Calculated properties

| Compound | Symmetry | System | Method | Volume [Å³/atom] | experiment |
|---|---|---|---|---|---|
| L12 PtCo3 | - | - | EAM (force field) | 11.9 | - |
| zinc selenogallate (ZnGa2Se4) | #111 | - | hybrid DFT (HSE06) | 24.2 | - |
| PtAuAg2 | R3m | - | DFT (PBEsol) | 16.1 | - |
| Zr8TeSe2S | #8 | superlattice with 1/1 periodicity | DFT (PBEsol) | 21.4 | - |
| cobalt disilicide (CoSi2) | #140 | - | DFT (PBEsol) | 11.8 | CoSi2 (Fm-3m): volume 12.87 Å³/atom (diffraction) |
| Ti3V3MoFe | #146 | superlattice with 1/1 periodicity | DFT (PBEsol) | 14.0 | - |
| Ta3Ti3Ge2 | R-3 | 2 + 2 superlattice | DFT (r2SCAN) | 16.5 | - |
| FeCoSi | #62 | - | PET-OMat-S (machine-learned potential) | 11.3 | - |
| CoIr2Si2 | P-3m1 | - | OFR2 | 13.1 | - |
| MoPt2-type WPt2 | - | - | DFT (r2SCAN) | 15.2 | - |
| tetragonal barium dioxide | - | - | MACE-MPA-0 (machine-learned potential) | 17.4 | volume 16.52 Å³/atom (diffraction) |
| Nb6TlIn | #115 | superlattice with 2/2 periodicity | DFT (PBEsol) | 18.3 | - |
| NbMoC2 | #194 | - | vdW-DF | 11.4 | - |
| KRbGd2Se2S2 | #6 | superlattice with 2/2 periodicity | MACE-MPA-0 (machine-learned potential) | 29.6 | - |
| CuCNSe | #160 | - | hybrid DFT (HSE06) | 20.5 | - |
| quaternary Heusler MnFeCoGa | - | superlattice with 1/1 periodicity | DFT (LDA) | 10.7 | - |
| NbVMoAl | #40 | - | DFT (r2SCAN) | 15.5 | - |
| AlB2-type magnesium diboride | #191 | - | TM | 9.3 | volume 9.68 Å³/atom (diffraction) |
| Sc3BiSbTe | #10 | superlattice with 1/1 periodicity | HSE12 | 25.7 | - |
| Sr2Pd4ZnGe3 | #115 | - | DFT (r2SCAN) | 19.7 | - |
| Sr2HgSn | #123 | - | DFT (r2SCAN) | 32.5 | - |
| trinickel carbide (Ni3C) | #182 | - | SevenNet-l3i5 (machine-learned potential) | 9.9 | - |
| ordered In2Se0.5S0.5 | #166 | superlattice with 2/2 periodicity | hybrid DFT (HSE06) | 26.7 | - |
| Ni4In3Sn3 | #13 | superlattice with 2/2 periodicity | DFT (PBEsol) | 17.7 | - |
| ZGP (ZnGeP2) | #160 | - | MACE-MPA-0 (machine-learned potential) | 20.6 | ZnGeP2 (I-42d): volume 20.05 Å³/atom (diffraction) |
| Nb5RuSiGe | #115 | superlattice with 2/2 periodicity | DFT (r2SCAN) | 16.1 | - |
| B4SbAsP2 | #6 | superlattice with 2/2 periodicity | DFT (PBEsol) | 13.5 | - |
| TiSnS4 | #82 | superlattice with 1/1 periodicity | PET-OMat-S (machine-learned potential) | 28.8 | - |
| Hf4GaGe | #125 | superlattice with 1/1 periodicity | AM05 | 18.9 | - |
| Hg2ZnCdS4 | Cm | 1 + 1 superlattice | DFT (r2SCAN) | 24.2 | - |
| MgZnC | #129 | superlattice with 3/3 periodicity | hybrid DFT (HSE06) | 12.3 | - |
| ordered AlSb0.5As0.5 | #65 | superlattice with 1/1 periodicity | DFT (PBEsol) | 27.2 | - |